First-principles data

Crystal, Symmetry, System, Method, Result, lab value
Ge2STe, "Pm, no. 6", -, PBE, lattice constant a 4.381 Å; lattice constant b 4.004 Å; lattice constant c 6.082 Å; density 4.770 g/cm³; mean distance to the nearest neighbour 2.558 Å; β of the conventional cell 95.67 °, -
PtNiGeSi, "Pmn2_1, no. 31", +1.2% equibiaxial strain in (001), PBEsol, lattice constant a 3.536 Å; lattice constant b 5.581 Å; lattice constant c 5.776 Å; density 10.33 g/cm³; mean distance to the nearest neighbour 2.404 Å; shortest distance from Ni to its first shell of neighbours 2.371 Å, -
delta-H3AlO3, -, -, PBE, lattice constant a 5.127 Å; lattice constant b 5.165 Å; lattice constant c 7.305 Å; density 2.678 g/cm³; mean distance to the nearest neighbour 1.134 Å, "a = 5.063 Å (neutron diffraction, on the paper's own axes); H3AlO3 (gibbsite, P21/c): density 2.43 g/cm³"
AgFeO2, "R-3m, no. 166", -, PBEsol, lattice constant a 2.820 Å; lattice constant c 18.84 Å; density 7.515 g/cm³; mean distance to the nearest neighbour 1.968 Å, "a = 3.039, c = 18.59 Å (delafossite, powder, Guinier camera XRD), density 6.39 g/cm³ (delafossite, single crystal, Berman balance in toluene)"
39R-SiC, R3m, -, PBEsol, lattice constant a 3.081 Å; lattice constant c 98.24 Å; density 3.216 g/cm³; mean distance to the nearest neighbour 1.886 Å; shortest distance from Si to another atom 1.885 Å, "a = 3.08, c = 83.1 Å (33R); SiC (6H, P63mc): density 3.21 g/cm³"
Zr3Ge3N8, "R3, no. 146", -1% equibiaxial strain in (0001), r2SCAN, lattice constant a 9.408 Å; lattice constant c 6.903 Å; density 5.683 g/cm³; mean distance to the nearest neighbour 1.891 Å; shortest distance from Zr to its first shell of neighbours 2.009 Å; longest distance from Zr to its first shell of neighbours 2.211 Å, -
SiGe, "Pmm2, no. 25", -, PBE, lattice constant a 3.964 Å; lattice constant b 7.921 Å; lattice constant c 5.585 Å; density 3.815 g/cm³; mean distance to the nearest neighbour 2.399 Å; shortest distance from Ge to its first shell of neighbours 2.411 Å, -
zircon (ZrSiO4), -, -, PBE, lattice constant a 6.679 Å; lattice constant c 6.025 Å; density 4.531 g/cm³; mean distance to the nearest neighbour 1.725 Å; shortest distance from Si to its first shell of neighbours 1.639 Å; longest distance from Si to its first shell of neighbours 1.639 Å, "a = 6.607, c = 6.009 Å (zircon, natural, slightly radiation-damaged, R200 size fraction, X-ray powder diffraction), density 4.68 g/cm³ (zircon (high))"
WMoS2Te2, "P3m1, no. 156", -0.75% equibiaxial strain in (0001), PBE+D3(BJ), lattice constant a 3.295 Å; lattice constant c 12.99 Å; density 8.142 g/cm³; mean distance to the nearest neighbour 2.514 Å; shortest distance from Mo to its first shell of neighbours 2.414 Å; longest distance from Mo to its first shell of neighbours 2.704 Å, -
La2AlLuO6, "Pm, no. 6", +1.6% equibiaxial strain in (001), PBE, lattice constant a 5.957 Å; lattice constant b 3.919 Å; lattice constant c 7.596 Å; density 5.746 g/cm³; mean distance to the nearest neighbour 2.033 Å; shortest distance from La to its first shell of neighbours 2.331 Å, -
W3MoO12, "P4, no. 75", -1.5% equibiaxial strain in (001), PBE, lattice constant a 5.212 Å; density 6.266 g/cm³; mean distance to the nearest neighbour 1.819 Å; shortest distance from Mo to its first shell of neighbours 1.719 Å; longest distance from Mo to its first shell of neighbours 1.901 Å, -
Ta5TiC3Si3, Cm, -, PBEsol, lattice constant a 19.35 Å; lattice constant b 3.129 Å; lattice constant c 5.532 Å; density 10.91 g/cm³; mean distance to the nearest neighbour 2.236 Å; β of the conventional cell 102.8 °, -
DyNiP, P63/mmc, -, PBE, lattice constant a 3.897 Å; lattice constant c 15.38 Å, -
Sb8Te3Se9, Pm, -, PBE+D3(BJ), lattice constant a 11.41 Å; lattice constant b 4.051 Å; lattice constant c 11.96 Å; density 6.208 g/cm³; mean distance to the nearest neighbour 2.726 Å; β of the conventional cell 90.30 °, -
InAl3As4, "Amm2, no. 38", -1.5% equibiaxial strain in (010), PBEsol, lattice constant a 4.029 Å; lattice constant b 8.264 Å; lattice constant c 11.37 Å; density 4.345 g/cm³; mean distance to the nearest neighbour 2.462 Å; shortest distance from Al to its first shell of neighbours 2.433 Å, -
Ho5Fe6Co15C4, P6/mmm, -, PBE, lattice constant a 4.999 Å; lattice constant c 17.32 Å, -
Hg6ZnSeTe6, "R3m, no. 160", -, PBE, lattice constant a 4.627 Å; lattice constant c 79.34 Å; density 7.157 g/cm³; mean distance to the nearest neighbour 2.803 Å; shortest distance from Te to its first shell of neighbours 2.684 Å; longest distance from Te to its first shell of neighbours 2.888 Å, -
PtPdSi, "Amm2, no. 38", -0.8% equibiaxial strain in (001), PBEsol, lattice constant a 3.526 Å; lattice constant b 10.97 Å; lattice constant c 6.553 Å; density 12.95 g/cm³; mean distance to the nearest neighbour 2.435 Å; shortest distance from Pd to its first shell of neighbours 2.379 Å, -
RbLaS2, "R-3m, no. 166", +2% equibiaxial strain in (0001), PBE, lattice constant a 4.411 Å; lattice constant c 22.71 Å; density 3.755 g/cm³; mean distance to the nearest neighbour 3.067 Å; shortest distance from La to its first shell of neighbours 2.944 Å; longest distance from La to its first shell of neighbours 2.944 Å, "unstrained RbLaS2 (R-3m): a = 4.292, c = 22.89 Å (Guinier powder diffraction)"
GeSi7C8, "P3m1, no. 156", +1% [0001] uniaxial strain, r2SCAN, lattice constant a 3.094 Å; lattice constant c 20.48 Å; density 3.572 g/cm³; mean distance to the nearest neighbour 1.896 Å; shortest distance from Ge to its first shell of neighbours 1.926 Å; longest distance from Ge to its first shell of neighbours 2.008 Å, -
Mn2Fe2Hg9, "I-43m, no. 217", -, PBE, lattice constant a 10.15 Å, -
WMoS2Se2, P-6m2, +3% biaxial strain in the (0001) plane, PBE+D3(BJ), lattice constant a 3.311 Å; lattice constant c 12.29 Å; density 7.146 g/cm³; mean distance to the nearest neighbour 2.490 Å; shortest distance from Mo to its first shell of neighbours 2.439 Å; longest distance from Mo to its first shell of neighbours 2.439 Å, -
ZrTi2MoN4, "R3m, no. 160", -, PBE, lattice constant a 3.081 Å; lattice constant c 30.23 Å; density 6.795 g/cm³; mean distance to the nearest neighbour 2.159 Å; shortest distance from Ti to its first shell of neighbours 2.119 Å; longest distance from Ti to its first shell of neighbours 2.164 Å, -
HfZrTi2O8, "C222, no. 21", -, r2SCAN, lattice constant a 5.507 Å; lattice constant b 10.11 Å; lattice constant c 5.507 Å; density 5.343 g/cm³; mean distance to the nearest neighbour 1.985 Å; shortest distance from Zr to its first shell of neighbours 2.035 Å, -